First-principles data

cadmium(II) telluride (CdTe) (keeping the HgTe lattice) was studied in CHGNet 0.3.0+D3(BJ) (machine-learned potential) (remark: without LO-TO splitting), where its highest phonon wavenumber at q = 0 (without LO–TO splitting) equals 122 cm-1. Experimentally, unstrained CdTe (F-43m) has a highest zone-centre phonon of 141 cm⁻¹ (Raman scattering). Within DFT (LDA), ordered Cd0.25Zn0.75O (No. 12) (keeping the MgZn3O4 lattice) (remark: without LO-TO splitting) is found to have a highest phonon wavenumber at q = 0 (without LO–TO splitting) of 586 cm-1. Within Tersoff (force field), ordered Si0.5Ge0.5 (No. 186) (-3% equibiaxial strain in (0001)) (remark: without LO-TO splitting) is found to have a highest phonon wavenumber at q = 0 (without LO–TO splitting) of 544 cm-1. Experimentally, Si0.5Ge0.5 (diamond-type random alloy, Fd-3m) has a highest zone-centre phonon of 490 cm⁻¹ (film, 300 K, Raman scattering). Within DFT-PBEsol, rock-salt PbSe (Fm-3m) (+1% biaxial strain in the (001) plane) (remark: without LO-TO splitting) is found to have a highest phonon wavenumber at q = 0 (without LO–TO splitting) of 57 cm-1. Experimentally, unstrained PbSe (Fm-3m) has a zone-centre TO phonon of 44 cm⁻¹ (300 K). FeSi-type ruthenium monosilicide (No. 198) (-1.5% equibiaxial strain in (001)) was studied in DFT-r2SCAN (remark: without LO-TO splitting), where its highest phonon wavenumber at q = 0 (without LO–TO splitting) equals 456 cm-1. Within PET-OMAD-S (machine-learned potential), rock-salt HfC (Fm-3m) (+1% biaxial strain in the (001) plane) (remark: without LO-TO splitting) is found to have a highest phonon wavenumber at q = 0 (without LO–TO splitting) of 412 cm-1. Within PET-MAD-S 1.6 (machine-learned potential), PbHg2S2Se (No. 156) (remark: without LO-TO splitting) is found to have a highest phonon wavenumber at q = 0 (without LO–TO splitting) of 265 cm-1. Within PET-MAD-S 1.6 (machine-learned potential), MoSiC2 (No. 160) (remark: without LO-TO splitting) is found to have a highest phonon wavenumber at q = 0 (without LO–TO splitting) of 764 cm-1. Within PET-OMat-S (machine-learned potential), MgAg3 (No. 194) (keeping the MgCd3 lattice) (remark: without LO-TO splitting) is found to have a highest phonon wavenumber at q = 0 (without LO–TO splitting) of 133 cm-1. Within PET-MAD-S 1.6 (machine-learned potential), Ba2HfZrS6 (No. 164) (remark: without LO-TO splitting) is found to have a highest phonon wavenumber at q = 0 (without LO–TO splitting) of 359 cm-1. Within MACE-MPA-0 (machine-learned potential), In4Al2N5P (No. 156) (remark: without LO-TO splitting) is found to have a highest phonon wavenumber at q = 0 (without LO–TO splitting) of 684 cm-1. Within PBE+D3(BJ), ordered ZnCl1.5Br0.5 (No. 156) (remark: without LO-TO splitting) is found to have a highest phonon wavenumber at q = 0 (without LO–TO splitting) of 265 cm-1.